DFT results

hexagonal lanthanum oxysulfide by B3LYP => calculated E$_g$^dir 4.74 eV
NaAsS$_2$ (space group P2$_1$/c, no. 14) by revPBE (remark: it relaxed far from the starting structure) => calculated E$_g$^dir 1.41 eV [measured: band gap 2.23 eV]
chalcopyrite lithium indium telluride (space group I$\bar{4}$2d, no. 122) by DFT (PBE) => calculated E$_g$^dir 1.39 eV [measured: band gap 1.46 eV (chalcopyrite)]
cesium sodium bismuth chloride (Cs$_2$NaBiCl$_6$) (space group Fm$\bar{3}$m, no. 225) by r2SCAN0 => calculated E$_g$^dir 5.86 eV
2H-WSe2 (space group P63/mmc), on the r2SCAN+rVV10 structure by mTASK => calculated E$_g$^dir 1.71 eV [measured: smallest direct gap 1.71 eV (2H, 77 K, A exciton transition energy, exciton binding not added)]
LiBaB9O15 (space group R-3c) by DFT (PBEsol) => calculated E$_g$^dir 5.72 eV
Y$_2$Mo$_4$O$_{15}$ (space group P2$_1$/c, no. 14) by B3LYP => calculated E$_g$^dir 5.24 eV
calcite-type iron borate, after r2SCAN+U structural relaxation by r2SCAN0 => calculated E$_g$^dir 5.14 eV
cubic barium stannate (space group Pm$\bar{3}$m, no. 221), geometry optimized with r2SCAN by DD-RSH-CAM with spin-orbit coupling => calculated E$_g$^dir 4.02 eV [measured: smallest direct gap 3.1 eV (cubic perovskite, single crystal, optical transmission)]
alpha-cadmium phosphide (space group P4$_2$/nmc, no. 137) by HSE06+D3 => calculated E$_g$^dir 0.79 eV [measured: band gap 0.55 eV (tetragonal)]
lithium metasilicate (Li$_2$SiO$_3$) (space group Cmc2$_1$, no. 36), geometry optimized with r2SCAN by mBJ => calculated E$_g$^dir 8.10 eV
alpha-TeO2 (space group P41212) by DFT (PBE) => calculated E$_g$^dir 2.89 eV [measured: smallest direct gap 3.79 eV (alpha-TeO2 (paratellurite), powder, diffuse reflectance spectroscopy)]
scheelite-type PbWO4 (space group I41/a) by r2SCAN+D3 (remark: D3 may have made this false) => calculated E$_g$^dir 3.72 eV [measured: band gap 3.9 eV (scheelite)]
Mg2GeSe4 (space group Pnma) by LAK => calculated E$_g$^dir 2.22 eV [measured: band gap 2.02 eV (orthorhombic, single crystal)]
rhombohedral bismuth triiodide by HSEsol => calculated E$_g$^dir 3.13 eV [measured: smallest direct gap 1.96 eV (single crystal, spectroscopic ellipsometry)]
TiS3 (space group P21/m), on the r2SCAN+rVV10 structure by B3LYP (remark: it relaxed far from the starting structure) => calculated E$_g$^dir 1.58 eV [measured: optical gap 1.0 eV (rounded literature value)]
zinc-blende copper(I) bromide, geometry optimized with r2SCAN by LC-ωPBE => calculated E$_g$^dir 7.07 eV [measured: band gap 2.94 eV (cubic, 300 K, direct)]
Ba$_2$InSbSe$_5$ (space group Cmc2$_1$, no. 36), using the r2SCAN-rVV10 relaxed structure by HLE17 => calculated E$_g$^dir 1.65 eV
cubic cesium silver bismuth bromide, using the r2SCAN-rVV10 relaxed structure by HSE06 with spin-orbit coupling => calculated E$_g$^dir 2.36 eV [measured: Cs2AgBiBr6 (Fm-3m): smallest direct gap 2.5 eV (film, optical absorption)]
rock-salt strontium oxide (space group Fm$\bar{3}$m, no. 225) by HSE06 hybrid DFT => calculated E$_g$^dir 4.88 eV [measured: smallest direct gap 5.79 eV (at X, at an unstated temperature, by optical measurements, on a single crystal)]
YAB (YAB) (space group R32, no. 155) by B3LYP => calculated E$_g$^dir 7.67 eV [measured: optical gap 7.29 eV (vacuum-ultraviolet transmission cutoff)]
AgBiP2S6 (space group P-1), on the r2SCAN+rVV10 structure by CAM-B3LYP => calculated E$_g$^dir 4.75 eV [measured: band gap 1.7 eV (powder, 295 K, diffuse reflectance)]
antimony telluroiodide (SbTeI) (space group C2/m, no. 12), using the r2SCAN-rVV10 relaxed structure by evGW0 => calculated E$_g$^dir 1.88 eV
B1 rubidium bromide, using the r2SCAN-rVV10 relaxed structure by DD-RSH-CAM with spin-orbit coupling => calculated E$_g$^dir 7.63 eV [measured: band gap 7.4 eV (rocksalt)]